Simulation summary

PBEsol gives MoV6 in R-3 (+3% biaxial strain in the (0001) plane) a minimum optical phonon frequency ω_min at the Γ point (imaginary modes negative) of 157.2 1/cm. When NbSe2 (P-6m2) is measured, the volume is 22.24 Å³/atom (diffraction). optB88-vdW predicts that NbSe2 in P63/mmc has an average volume per atom of 22.7 A^3/atom. Stillinger-Weber (force field) predicts that Zn2Cd3STe4 in Cm (-2.4% biaxial strain in the (010) plane) has a minimum optical phonon frequency ω_min at the Γ point (imaginary modes negative) of 58.33 1/cm. PBEsol predicts that BaZrIr in P4/nmm has a bulk resistivity × MFP, c direction of 17.09 10⁻¹⁶ Ω m², a Poisson's ratio (Hill) of 0.337, a longitudinal wave velocity of the polycrystalline aggregate of 2.949 km/s, a S-wave velocity of the polycrystalline material of 1.464 km/s and a θD^el of 163.3 K. HSE06 gives Sc6AlSn in P4/mmm a N(E) within ~0.2 eV of EF of 1.326 states/eV per atom. PET-OMat-S (machine-learned potential) predicts that InTi3B in Pm-3m has a formation energy from the elements of -0.40 eV atom⁻¹. r2SCAN+D3(BJ) gives K3CuO2 in Ibam a minimum optical phonon frequency ω_min at the Γ point (imaginary modes negative) of 36.21 1/cm, an average high-frequency dielectric constant of 3.337 and a long-wavelength index of refraction (isotropic average) of 1.827. PET-MAD-S 1.6 (machine-learned potential) gives NbTl2NaSe4 in I-42m an average volume per atom of 29.7 A^3/atom.